| compound | space group | case | method | result | measured |
|---|---|---|---|---|---|
| ordered Sn₀.₂₅Ge₀.₇₅ | P3m1 | - | r2SCAN | lattice parameter along the a axis 4.146 Å; c 13.86 Å | - |
| ordered Sb₂Se₀.₅Te₂.₅ | P-1 | Ge-for-Sb substitution (next to 2 Se and 4 Te), 1 of 12 replaced | r2SCAN | lattice parameter along the a axis 4.222 Å; cell length b 7.319 Å; c 10.85 Å; mean distance between the dopant and its 6 nearest neighbours 2.996 Å; ΔV_atom/V_atom -2.206 % | - |
| ordered Ge₁.₅Si₁.₅N₄ | R-3m | Sb-for-Si substitution (6-fold site), 1 of 6 replaced | PBEsol | lattice parameter along the a axis 5.733 Å; c 14.11 Å; mean distance between the dopant and its 6 nearest neighbours 2.083 Å; ΔV_atom/V_atom 4.843 % | - |
| ordered Ge₀.₈Si₀.₂ | R-3m | P-for-Si substitution, 1 of 14 replaced | r2SCAN | lattice parameter along the a axis 3.983 Å; c 48.63 Å; mean distance between the dopant and its 4 nearest neighbours 2.430 Å; ΔV_atom/V_atom 0.368 % | - |
| ordered Ca₀.₅Sr₀.₅F₂ | R-3m | Lu-for-Ca substitution, 1 of 4 replaced | PBEsol | lattice parameter along the a axis 3.984 Å; c 19.52 Å; mean distance between the dopant and its 8 nearest neighbours 2.278 Å; ΔV_atom/V_atom 1.758 % | - |
| MgAu₂TiGe₂ | R3m | - | PBEsol | lattice parameter along the a axis 4.287 Å; c 21.25 Å | - |
| HfSeS | P-3m1 | I-for-Se substitution (site 1 of 2), 1 of 16 replaced | r2SCAN+D3(BJ) | lattice parameter along the a axis 3.692 Å; c 24.36 Å; mean distance between the dopant and its 3 nearest neighbours 2.933 Å; ΔV_atom/V_atom 0.694 % | - |
| orthorhombic cobalt ditelluride | - | - | PBE | lattice parameter along the a axis 5.344 Å; cell length b 6.297 Å; c 3.920 Å | a = 5.318, b = 6.319, c = 3.886 Å (single crystal, 293 K, single-crystal X-ray diffraction, on the paper's own axes) |
| tetradymite-type Sb₂SeTe₂ | R-3m | - | PBE+D3(BJ) | lattice parameter along the a axis 4.188 Å; c 29.31 Å; crystal density 6.465 g/cm3; mean distance to the closest neighbouring atom 2.987 Å; mean interlayer d-spacing 9.768 Å | a = 4.178, c = 29.896 Å (rhombohedral tetradymite, 300 K, hexagonal setting, powder XRD) |
| 4H-ZnS | P63mc | Al substituting for Zn (site 2 of 2), under +0.5% of biaxial strain in the (0001) plane, 6.25% Al | LDA | lattice parameter along the a axis 3.766 Å; c 12.18 Å; mean distance between the dopant and its 4 nearest neighbours 2.282 Å; ΔV_atom/V_atom 0.124 % | - |
| Mo₃VS₂Te₆ | Pmm2 | - | rev-vdW-DF2 | lattice parameter along the a axis 3.442 Å; cell length b 13.78 Å; c 5.945 Å | - |
| PtNiGe₂ | P2₁/m | - | PBEsol | lattice parameter along the a axis 5.438 Å; cell length b 3.606 Å; c 5.996 Å; crystal density 11.27 g/cm3; mean distance to the closest neighbouring atom 2.390 Å; lattice angle β of the conventional cell 90.11 deg | - |
| zirconium disilicide (ZrSi₂) | Fddd | Ge-for-Si substitution, 1 of 24 replaced | PBE | lattice parameter along the a axis 5.118 Å; cell length b 8.709 Å; c 9.000 Å; mean distance between the dopant and its 14 nearest neighbours 3.004 Å; ΔV_atom/V_atom 0.412 % | - |
| ordered Sn₀.₅Ge₀.₅Se₂ | P2/m | P-for-Se substitution (next to 2 Ge and 1 Sn), 1 of 16 replaced | r2SCAN+D3(BJ) | lattice parameter along the a axis 5.923 Å; cell length b 3.719 Å; c 6.487 Å; mean distance between the dopant and its 3 nearest neighbours 2.492 Å; ΔV_atom/V_atom -3.079 % | - |
| SnSi3O8 | Cmmm | - | PBEsol | lattice parameter along the a axis 6.040 Å; cell length b 6.222 Å; c 5.673 Å; crystal density 5.156 g/cm3; mean distance to the closest neighbouring atom 1.809 Å; mean Sn–neighbor distance (6 nearest neighbors) 2.008 Å | - |
| GaAlAsSb | R3m | Si-for-As substitution, 1 of 7 replaced | PBEsol | lattice parameter along the a axis 4.152 Å; c 20.64 Å; mean distance between the dopant and its 4 nearest neighbours 2.438 Å; ΔV_atom/V_atom -0.305 % | - |
| Ge7Si5 | P3m1 | As substituting for Ge (site 6 of 7), 14.3% As | PBE | lattice parameter along the a axis 4.011 Å; c 19.47 Å; mean distance between the dopant and its 4 nearest neighbours 2.469 Å; ΔV_atom/V_atom 1.073 % | - |
| GaAlB₄N₆ | P3m1 | - | PBE | lattice parameter along the a axis 2.769 Å; c 13.81 Å | - |
| NaScPd₂ | P4/mmm | - | PBE | lattice parameter along the a axis 3.212 Å; c 7.465 Å; crystal density 6.054 g/cm3; mean distance to the closest neighbouring atom 2.858 Å; minimum interatomic distance 2.769 Å | - |
| pyrite-type palladium diselenide | - | Sb-for-Se substitution, 12.5% Sb substitution | rev-vdW-DF2 | lattice parameter along the a axis 6.268 Å; mean distance between the dopant and its 4 nearest neighbours 2.637 Å; ΔV_atom/V_atom 2.003 % | - |
| Hf₅C₂N₃ | C2/m | - | r2SCAN | lattice parameter along the a axis 5.614 Å; cell length b 3.236 Å; c 13.31 Å | - |
| ordered Zr₀.₅Ti₀.₅Si | P2₁/m | - | r2SCAN | lattice parameter along the a axis 5.169 Å; cell length b 3.712 Å; c 6.793 Å; lattice angle β of the conventional cell 91.21 deg | - |
| Sn₂GeSiO₈ | C2 | - | PBEsol | lattice parameter along the a axis 7.030 Å; cell length b 7.021 Å; c 7.669 Å; crystal density 4.089 g/cm3; mean distance to the closest neighbouring atom 1.741 Å; mean Sn–neighbor distance (4 nearest neighbors) 1.956 Å | - |
| PbSnO2 | Imma | - | rev-vdW-DF2 | lattice parameter along the a axis 5.536 Å; cell length b 5.592 Å; c 9.956 Å | - |
| r-BN | R3m | - | rev-vdW-DF2 | lattice parameter along the a axis 2.512 Å; c 9.772 Å; crystal density 2.315 g/cm3; mean distance to the closest neighbouring atom 1.450 Å; mean interlayer d-spacing 3.257 Å | a = 2.504, c = 10 Å (r-BN, 298 K, X-ray structural analysis), density 2.25 g/cm³ (rhombohedral) |
| ordered W₀.₅Mo₀.₅S₂ | R3m | - | PBE+D3(BJ) | lattice parameter along the a axis 3.155 Å; c 36.08 Å | - |
| ScGaAl₂N₄ | Pm | (001) biaxial strain ε = +1.6% (a {10-10} plane of the underlying hexagonal structure) | PBE | lattice parameter along the a axis 5.284 Å; cell length b 3.296 Å; c 5.565 Å | - |
| Ta2W2CN3 | P3m1 | P substituting for N (next to 6 W), 1 in 12 | PBEsol | lattice parameter along the a axis 2.937 Å; c 11.48 Å; mean distance between the dopant and its 6 nearest neighbours 2.311 Å; ΔV_atom/V_atom 2.759 % | - |
| marcasite-type ruthenium diphosphide | Pnnm | - | r2SCAN | lattice parameter along the a axis 5.111 Å; cell length b 5.899 Å; c 2.897 Å | a = 5.117, b = 5.891, c = 2.871 Å (diffraction, on the paper's own axes) |
| ordered Hg₀.₄Zn₀.₆S | P1 | - | PBEsol | lattice parameter along the a axis 3.907 Å; cell length b 3.907 Å; c 16.43 Å | - |
| Be₃CuO₄ | Amm2 | F-for-O substitution (next to 4 Be), 1 of 16 replaced | PBE | lattice parameter along the a axis 2.742 Å; cell length b 6.846 Å; c 7.404 Å; mean distance between the dopant and its 4 nearest neighbours 2.088 Å; ΔV_atom/V_atom 2.652 % | - |
| D019 Ti3Sn | P63/mmc | - | PBEsol | lattice parameter along the a axis 5.838 Å; c 4.701 Å; crystal density 6.279 g/cm3; mean distance to the closest neighbouring atom 2.881 Å; minimum interatomic distance 2.873 Å | a = 5.916, c = 4.764 Å (hexagonal D0_19, literature value), density 6 g/cm³ |